Computed values

When SrNi2Ir3 (P6/mmm, hexagonal) (wavelength: 633, thickness: 10) is calculated with DFT-PBEsol, the plasma energy (minimum over polarisation directions) is 4.08 eV, the ratio of the two largest principal plasma energies (smaller/larger) is 1, the power reflection coefficient at 633 nm is 67 %, the quasi-static Q_LSPR (−ε1/ε2) at 633 nm is 0.32, the lightness index L* is 86 and the a* is 1.
We ran DFT-r2SCAN on Rh2Zn3 (P4/m, tetragonal) and found that its net spin moment is 0.00 μB/atom.
We ran the free ion's multiplets on Nd2NiSb4 (P-4m2) and found that its μ_eff (free f ion, 300 K) is 3.7 μ_B.
When MgMnFeTaO6 (R3) is calculated with r²SCAN+U, the volume is 10.9 Å³ per atom.
When HfSe5 (Cmcm, orthorhombic) is calculated with DFT-HSE06 (remark: without spin-orbit coupling), the theoretical E_gap is 0.00 eV.
In the lab, Y2Ge2O7 (P41212) shows a volume of 13.02 Å³/atom (diffraction). We ran DFT-r2SCAN on pyrochlore yttrium pyrogermanate and found that its volume is 11.1 Å³ per atom.
When Bi4GeS4 (P-3m1, trigonal) is calculated with r²SCAN+D4, with independent particles, the imaginary part of the film's refractive index at 193 nm is 1.62 and the film refractive index at 193 nm is 0.75.
We ran DFT-r2SCAN on Nb5B6 (Cmmm, orthorhombic) and found that its electrical resistivity of a square nanowire 8 nm wide at 300 K (r2SCAN, with any SOC correction) is 24.3 μΩ cm, its Drude relaxation time at 300 K (r2SCAN, with any spin-orbit correction) is 15.5 fs, its phonon-limited resistivity at 77 K from the Ziman formula (r2SCAN, including any spin-orbit correction) is 0.81 μΩ cm, its bare plasma frequency from the r2SCAN functional, after any correction for spin-orbit effects is 5.04 eV, its temperature coefficient of the phonon-limited resistivity at 300 K (r2SCAN, with any spin-orbit correction) is 0.459 % per K and its maximum-to-minimum directional resistivity ratio from r2SCAN with any spin-orbit coupling correction is 1.27.
We ran DFT-r2SCAN on VBO4 (I-4) and found that its bulk elastic modulus is 20 GPa.
We ran DFT-r2SCAN on AuInS2 (P63/mmc, hexagonal) and found that its net spin moment is 0.00 μB/atom.
We ran DFT-r2SCAN on the (111) surface of Ba6HfO8 (Fm-3m) and found that its E_surf is 0.67 J m-2.
When Sc2AsS (R-3m, rhombohedral) is calculated with isotropic Eliashberg theory in r²SCAN, the superconducting critical temperature Tc (isotropic Migdal–Eliashberg, r2SCAN, with any spin–orbit coupling correction) is 0.0 K.
We ran DFT-r2SCAN on SrRhCd (P21/c) and found that its E_form is -0.34 eV atom⁻¹.
When Pt2GaSb (P-6m2, hexagonal) is calculated with r²SCAN+rVV10, from the optical spectrum, the intraband plasma energy ħω_p is 7.03 eV.
We ran DFT-r2SCAN on CuHg2BSe4 (I-4, tetragonal) and found that its net spin moment is 0.00 μB/atom.
We ran r²SCAN+rVV10 on Mg2ZrSn (P4/nmm) and found that its plasma frequency ωp along a is 3.70 eV, its b-axis plasma frequency is 3.70 eV, its c-axis plasma frequency is 4.65 eV and its maximum directional plasma frequency ωp,max is 4.65 eV.
When beta-V3S is calculated with DFT-r2SCAN, the rms Fermi velocity is 1.66 10⁵ m/s, the plasma frequency ωp along a is 1.80 eV, the b-axis plasma frequency is 1.80 eV and the c-axis plasma frequency is 1.99 eV.
When garnet-type Na3Ga3Te2O12 is calculated with r²SCANh, the theoretical E_gap is 3.88 eV.
We ran r²SCAN+rVV10 on MgHg4S5 (I-4) and found that its modulus of rigidity (G) is 14 GPa and its Young's modulus (Y) is 40 GPa.
We ran DFT-HSE06 on Sr3Hf2O7 (Ccce, orthorhombic) and found that its theoretical smallest valence-to-conduction band separation at the same k-point is 5.73 eV and its theoretical band gap including spin-orbit coupling is 5.69 eV.
We ran r²SCAN, from the optical spectrum on BaPd (Cmcm, orthorhombic) and found that its intraband plasma energy ħω_p is 1.68 eV.
We ran DFT-PBEsol on Co3InSn2 (10-10) (P6/mmm, hexagonal) and found that its work function is 4.34 eV.
When Be2PbSiAs4 (I-4, tetragonal) is calculated with DFT-HSE06, the theoretical E_gap is 0.32 eV.
We ran r²SCAN+rVV10 on Ga4Bi3As (I-42m) (remark: with spin-orbit coupling) and found that its formation energy with respect to competing phases is 51 meV per atom.